| compound | symmetry | theory | volume per atom [Å³ per atom] | experiment |
|---|---|---|---|---|
| KBa7Bi2SbTe3 | P1 | r2SCAN+rVV10 | 41.1 | - |
| Zr₄Se₅ | No. 87 | r²SCAN | 21.6 | - |
| Cs2Mn2ZnAlAs4 | C222 | r²SCAN | 26.6 | - |
| Tl₂TiO₃ | No. 62 | r²SCAN | 19.4 | - |
| Heusler Co₂MnGe | - | r²SCAN | 11.5 | - |
| gamma-Ge3N4 | Fd-3m | r2SCANh | 9.8 | - |
| B4As3P | Pmn21 | r2SCAN+rVV10 | 13.1 | - |
| Li₂CuI₃ | No. 36 | r²SCAN | 30.9 | - |
| TiSn₂O₄ | No. 135 | HSE | 15.4 | - |
| Ca₃Bi₄Cr₂O₁₉ | No. 148 | r2SCAN+rVV10 | 16.2 | - |
| AcVO₄ | No. 14 | r²SCAN | 14.9 | - |
| V₆NiPd | No. 200 | r²SCAN | 13.2 | - |
| Pd3Pt3SiSb2 | P-62m | r²SCAN | 16.8 | - |
| SrTh₁₃RuS₁₃ | No. 123 | r2SCAN+rVV10 | 23.5 | - |
| Sr2AuReO6 | P21/c | r²SCAN | 16.2 | - |
| Ir₄Cu₂Ga₉ | No. 116 | r²SCAN | 15.6 | - |
| Si₃AsP₂ | No. 12 | HSE | 24.2 | - |
| Al | No. 194 | r²SCAN | 15.9 | Al (Fm-3m): volume = 16.60 Å³/atom (diffraction) |
| CaTi₅O₁₁ | No. 62 | r²SCAN | 11.9 | - |
| Sr₃Ge₂As₄ | No. 10 | r²SCAN | 27.3 | Sr3Ge2As4 (P21/c): volume = 27.21 Å³/atom (diffraction) |
| CsTaS₃ | No. 4 | r2SCAN+rVV10 | 27.8 | - |
| Th₂Pt₂Sn | No. 127 | r²SCAN | 24.1 | - |
| HfTiC | No. 194 | GGA-PBEsol | 14.2 | - |
| Ni3Nb7O20 | Amm2 | r²SCAN | 11.3 | - |